Calculations on Y8ON [P-1, no. 2] ((2,2) superlattice) with SevenNet-0 (machine-learned potential) yield a cell volume per atom of 30.2 Å^3/atom.

Calculations on Ta5Nb5Mn2 [Pmmm, no. 47] ((1,1) superlattice) with r²SCAN yield a cell volume per atom of 16.8 Å^3/atom.

With GGA-PBEsol, we obtain for CoIr2PdSi4 [Pm] a cell volume per atom of 13.6 Å^3/atom.

With DFT-LDA, we obtain for MnRhCoGa [F-43m, no. 216] a polycrystalline longitudinal elastic wave velocity vl of 6.037 km/s, a speed of sound (shear waves, polycrystal) of 3.082 km/s and a Debye temperature (elastic) of 449.6 K.

With SevenNet-l3i5 (machine-learned potential), we obtain for L10 VPt a cell volume per atom of 14.3 Å^3/atom. When VPt (P4/mmm) is measured, the volume is 14.08 Å³/atom (diffraction).

Calculations on Ca2Pb4Te3Se3 [Pmmm, no. 47] ((1,1) superlattice) with GGA-PBEsol yield a formation enthalpy of -0.86 eV atom⁻¹.

Calculations on a sheet of SrH2S2 (two layers, turned 180°, H over H) with DFT-LDA yield an electron affinity of 1.87 eV.

Calculations on Nb2NiRu [P4/mmm, no. 123] ((1,1) superlattice) with SevenNet-l3i5 (machine-learned potential) yield a single-crystal elastic constant C44 of 34.10 GPa, a Poisson's ratio from the Hill-averaged bulk and shear moduli of 0.439, a polycrystalline longitudinal elastic wave velocity vl of 5.130 km/s, a speed of sound (shear waves, polycrystal) of 1.688 km/s and a Debye temperature (elastic) of 229.5 K.

Calculations on a 2D sheet of InSb2Te4 with r2SCAN+D3(BJ) (remark: doubtful) yield an average DOS within approximately ±0.2 eV of the Fermi level of 0.495 states/eV per atom.

With HISS, we obtain for rock-salt MnSe (remark: not the ground state) a highest spin moment of any atom of 4.729 μ_B.

With GGA-PBEsol, we obtain for Sc6AsPS4 [Pmmm, no. 47] ((1,1) superlattice) a formation enthalpy of -1.85 eV atom⁻¹.

With PET-OMat-S (machine-learned potential), we obtain for Sc4Hf2TlIn [P4/mmm, no. 123] ((2,2) superlattice) a cell volume per atom of 23.1 Å^3/atom.

Calculations on Ti3Sn [Pm-3n, no. 223] with MACE-MPA-0 (machine-learned potential) yield a formation enthalpy of -0.31 eV atom⁻¹.

With GGA-PBEsol, we obtain for Mg2SnGeO6 [Amm2] (2 + 2 superlattice) a cell volume per atom of 10.0 Å^3/atom.

With HSE, we obtain for Sc4RuCo [I422, no. 97] an average DOS within approximately ±0.4 eV of the Fermi level of 0.706 states/eV per atom.

Calculations on CoSeS [Pmn2_1, no. 31] with BEEF-vdW yield a magnetic moment of 0.33 μ_B/atom.

Calculations on SrCdBiH [P4/nmm, no. 129] with mTASK (remark: doubtful) yield a refractive index at 589 nm of 3.633.

With r²SCAN, we obtain for CaMnO2 [Pmmn] (2 + 2 superlattice) a density of 4.273 g/cm^3, a mean NN distance of 2.246 Å, an a of 3.253 Å, a lattice parameter b of 4.692 Å, a lattice constant c of 6.468 Å and a mean bond length at the Ca site for 6-fold coordination of 2.357 Å.

With HSE, we obtain for Ba3PtAu8 [R-3m, no. 166] a calculated band-gap energy of 0.00 eV.

Calculations on Ag4Au2InSn [P3m1] (1 + 1 superlattice) with PET-OMAD-S (machine-learned potential) yield a formation enthalpy of 0.04 eV atom⁻¹.

With TM, we obtain for MgCo2Zn3SnSi [P3m1] (2 + 2 superlattice) (remark: doubtful: it includes the strain energy of another functional's geometry) a formation enthalpy of -0.11 eV atom⁻¹.

Calculations on TaNbCo4 [Pmma, no. 51] ((2,2) superlattice) with TM yield a cell volume per atom of 12.3 Å^3/atom.

With r²SCAN, we obtain for TiPtIn [P63/mmc] a formation enthalpy of -0.66 eV atom⁻¹.

Calculations on Nb2CoIrSi2 [P-4m2, no. 115] ((1,1) superlattice) with MS2 yield a harmonic mean of the directional hole effective masses of 0.320 m0.

Calculations on PdRu [P-6m2, no. 187] ((3,3) superlattice) with N12 yield a cell volume per atom of 14.1 Å^3/atom.

With PBEsol+D3, we obtain for CsBrCl2 [R-3m] a conduction-band effective mass of 0.87 m0.

With vdW-DF2, we obtain for TiCoB3 [Cmcm, no. 63] an average DOS within approximately ±0.4 eV of the Fermi level of 0.347 states/eV per atom.

Calculations on MgCdGe2P4 [R3m, no. 160] ((1,1) superlattice) with GGA-PBEsol yield a cell volume per atom of 22.6 Å^3/atom.

Calculations on HfZrNi2Si2Ge2 [Pm, no. 6] ((2,2) superlattice) with r²SCAN yield a density of 7.901 g/cm^3, a mean NN distance of 2.494 Å, an a of 7.473 Å, a lattice parameter b of 3.729 Å, a lattice constant c of 8.878 Å and a lattice parameter β (conventional cell) of 90.01 deg.

Calculations on V4MnCrAl2 [Pmmm, no. 47] ((2,2) superlattice) with r²SCAN yield a cell volume per atom of 12.8 Å^3/atom.

Calculations on a 2D sheet of SnHgSe2 with PET-OMat-S+D3(BJ) (machine-learned potential) yield a formation enthalpy of -0.08 eV atom⁻¹.

Calculations on GdIr3C [Pm-3m, no. 221] with GGA-PBEsol yield a formation enthalpy of -0.19 eV atom⁻¹.